compound	symmetry	system	method	V/N [Å³ per atom]	lab value
monoclinic CoNi<sub>3</sub>Si<sub>2</sub>	P2<sub>1</sub>/m	(001) plane strained biaxially by +3.6%	DFT (LDA)	10.7	-
tetragonal perovskite O<sub>3</sub>SnSr	-	-	optB88-vdW	13.7	O3SnSr (Pnma): volume 13.07 Å³/atom (diffraction)